optB86b-vdW run on pilsenite (Bi₄Te₃) finished: ΔH_f = -0.18 eV per atom
r2SCAN+rVV10 run on CaIBr [Pnma] finished: ΔH_f = -2.05 eV per atom
HSE06+D3 run on BiBr2Cl [Cmcm] finished: ΔH_f = -0.86 eV per atom
PBE run on orthorhombic intermetallic ScTiIr [Pnma] finished: ΔH_f = -0.78 eV per atom
r2SCAN+rVV10 run on rhombohedral Dy₂MgO₂Cl₄ [R3̄m] finished: ΔH_f = -3.10 eV per atom
r2SCAN run on BaCu5ZnP2 [P4/mmm] finished: ΔH_f = -0.43 eV per atom
r2SCAN+rVV10 run on hexagonal strontium thorium nitride (SrThN₂) [P6₃/mmc] finished: ΔH_f = -1.57 eV per atom
r2SCAN run on trigonal ZrNbB₂P [P3m1] finished: ΔH_f = -1.04 eV per atom
r2SCAN run on monoclinic Rb₂SrGeO₄ [Pc] finished: ΔH_f = -2.15 eV per atom
HSE06 run on tetragonal ZnInPS [P4̄2₁m] finished: ΔH_f = -0.61 eV per atom
r2SCAN run on monoclinic rubidium palladium copper telluride (Rb₃Pd₂CuTe₂) [Cm], no spin finished: ΔH_f = -0.64 eV per atom
r2SCAN+rVV10 run on tetragonal lutetium zirconium antimonide (LuZrSb) [I4/mmm] finished: ΔH_f = -0.86 eV per atom
r2SCAN run on PdSn [Pnma] finished: ΔH_f = -0.51 eV per atom
r2SCAN run on cubic ordered NaHg₀.₅Cd₀.₅ [Fm3̄m] finished: ΔH_f = -0.14 eV per atom
PBE0 run on tetragonal vanadium oxide (V₂O₅) [P4/n] finished: ΔH_f = -2.38 eV per atom; vs experiment: V2O5 (Pmmn): formation enthalpy -373 kcal/mol, or -2.31 eV/atom (298 K)
r2SCAN+rVV10 run on monoclinic ScVO₂(SeO₃)₂ [P2₁/c] finished: ΔH_f = -2.00 eV per atom
r2SCAN run on hexagonal TaSbS₂ [P6̄m2] finished: ΔH_f = -0.84 eV per atom
r2SCAN run on tetragonal strontium mercury germanide (SrHg₂Ge₂) [I4/mmm] finished: ΔH_f = -0.28 eV per atom
r2SCAN run on Y2Mo3Si4 [P21/c] finished: ΔH_f = -0.69 eV per atom
r2SCAN run on tetragonal intermetallic Ta₅Ga₃ [I4/mcm] finished: ΔH_f = -0.33 eV per atom; vs experiment: formation enthalpy -226.4 kJ/mol (powder, direct synthesis calorimetry at 1373 K)
r2SCAN+rVV10 run on orthorhombic potassium lithium antimonide (KLi₄Sb₄) [Immm] finished: ΔH_f = -0.48 eV per atom
r2SCAN run on monoclinic KGeTaO₅ [C2/c] finished: ΔH_f = -2.50 eV per atom
HSE06 run on rhombohedral potassium fluoride (KF₃) [R3̄m] finished: ΔH_f = -1.31 eV per atom
r2SCAN run on orthorhombic intermetallic AgZnAl [Ama2] finished: ΔH_f = -0.01 eV per atom